Pd3Pb in Pm-3m, no. 221 | BLYP | volume 19 Å³ per atom [experiment: volume = 16.16 Å³/atom (diffraction)]
ZrTa2Mo2C5 in C2/m, no. 12 | PBEsol | volume 11 Å³ per atom
hexagonal Sb2Te in P-3m1 | HSE06+D3(BJ) | volume 30 Å³ per atom
ordered Y3RhAl2.5Ga0.5Ge2 in Amm2, no. 38 | r²SCAN+D3(BJ) | volume 19 Å³ per atom
rock-salt NaF in Fm-3m, no. 225, +1.6% (001) biaxial strain | PBEsol | volume 13 Å³ per atom [experiment: unstrained NaF (Fm-3m): volume = 12.44 Å³/atom (303 K, diffraction)]
MgRuAl in Amm2, no. 38 | vdW-DF3-opt1 | volume 15 Å³ per atom
Bi2Ge3O9 in P63/m, no. 176, -2.4% (11-20) biaxial strain | r²SCAN+D3(BJ) | volume 14 Å³ per atom [experiment: unstrained Bi2Ge3O9 (P63/m): volume = 14.86 Å³/atom (diffraction)]
MgIn2SnN4 in Pmm2 | TM | volume 14 Å³ per atom
AgInSe2 in P42/m, no. 84, +0.5% [100] uniaxial strain | PET-MAD-S 1.6 (machine-learned potential) | volume 33 Å³ per atom [experiment: unstrained AgInSe2 (I-42d): volume = 27.27 Å³/atom (diffraction)]
Pb3Sn3Se5Te in C2/m | PBEsol | volume 28 Å³ per atom
NbTaGe in I4/mmm, no. 139 | PBEsol | volume 17 Å³ per atom
TaAg6Sb in P4/mmm, no. 123 | r2SCAN | volume 18 Å³ per atom